Calculated properties

* Bi2O2Se (space group C2/c), (100) face, d_slab = 8.3 Å: r²SCAN+D4 surface energy σ 0.3 J m⁻²
* Co2AlGa (space group Fm-3m): r²SCAN cell volume per atom 11 Å^3/atom
* MgCrFe2B4 (space group Pmmm), N substituting for B (3-fold site), 1 in 16: r²SCAN+rVV10 (remark: doubtful: the run may have ended in a false, metastable or unconverged electronic or spin state) substitution energy E_sub 3.3 eV
* Mg6YAg4 (space group P-6m2), neutral vacant Mg site (4-fold site), 33-site supercell: r²SCAN electronic DOS in a window of about ±0.4 eV centered on the Fermi energy 0.411 states/eV per atom
* MoNi2Zn (space group P4/mmm), (110) face, d_slab = 11.1 Å: r²SCAN+rVV10 calculated band gap 0.0 eV
* Mg4NiCu2 (space group R-3m), neutral Cu self-interstitial, supercell size: 28 atoms, reference: pure elements: PET-OMat-S (machine-learned potential) formation energy E_f -0.3 eV
* Rh3CuGa4 (space group I4/mmm), (100) face, d_slab = 6.0 Å: HSE (remark: doubtful: it includes the strain energy of another functional's geometry) surface energy σ 1.4 J m⁻²
* alpha-TeO2 (space group P41212), Ir substitutional on Te, 25% Ir doping: MS2 calculated largest spacing between adjacent energy levels near the Fermi level 0.832 eV, calculated HOMO-LUMO gap 0.000 eV; vs expt.: TeO2 (P41212): optical gap 3.69 eV (from a Tauc plot for an indirect gap, at room temperature, by diffuse reflectance, on a powder)
* Hf4SSe6Te (space group P3m1), neutral vacant Hf site (site 2 of 4), supercell size: 36 atoms, reference: pure elements: HSE06+D3(BJ) (remark: doubtful: it includes the strain energy of another functional's geometry) formation energy E_f 9.0 eV
* In2Ga3PAs4 (space group Cm), neutral In vacancy, 30-atom cell: HSE calculated largest spacing between adjacent energy levels near the Fermi level 0.664 eV, calculated HOMO-LUMO gap 0.000 eV
* FeBi2F8 (space group C2/m), neutral Bi self-interstitial, 33-site supercell: HSE (remark: doubtful) calculated largest spacing between adjacent energy levels near the Fermi level 1.146 eV
* Cu2HgSiS3Se (space group Cm), (010) face, d_slab = 3.9 Å: HSE12s+SOC (remark: doubtful: it includes the strain energy of another functional's geometry) surface energy σ 0.4 J m⁻²
* Zr6PdIn (space group Pm-3), Zn substitutional on In, 1 of 4 replaced: HSE substitution energy E_sub 0.7 eV
* TiSn2S2Se4 (space group C2/m): r²SCAN+D3(BJ) enthalpy of formation -0.7 eV/atom
* GaAlSe3 (space group Cc): evGW0@r²SCAN calculated band gap 3.0 eV
* HfMoAs (space group P-62m): SOGGA electronic DOS in a window of about ±0.2 eV centered on the Fermi energy 0.393 states/eV per atom
* LaPd2GeSb (space group P4/nmm), (110) surface, 8.9 Å film: r²SCAN+SOC electronic DOS in a window of about ±0.2 eV centered on the Fermi energy 0.556 states/eV per atom
* Cd5HgO6 (space group C2/m), (010) face, d_slab = 10.0 Å: r²SCAN surface energy σ 1.5 J m⁻²
* MoBiF6 (space group R-3), (10-10) surface, 4.9 Å film: WC net magnetic moment μ 0.4 μB/atom
* MnFe2Ni (space group P4mm), (110) face, d_slab = 6.9 Å: HSE electronic DOS in a window of about ±0.2 eV centered on the Fermi energy 0.336 states/eV per atom, spin polarisation near the Fermi level -44.12 %, highest spin magnetic moment among all atomic sites 4.083 μ_B
* Al7P5As2 (space group R3m), neutral vacant As site (site 1 of 2), supercell size: 56 atoms, reference: pure elements: HSE (remark: doubtful: it includes the strain energy of another functional's geometry) formation energy E_f 4.2 eV
* Ta3W, (110) film, about 9 Å thick, with V for the outermost W: HSE calculated band gap 0.0 eV
* Ag4AuSn (space group C2/m): WC (remark: doubtful: it includes the strain energy of another functional's geometry) formation energy referenced to the C2/m phases of Ag5Sn and Au5Sn -21.34 meV atom⁻¹
* La3Mn2N5 (space group Immm): HSE (remark: not the ground state) net magnetic moment μ 0.8 μB/atom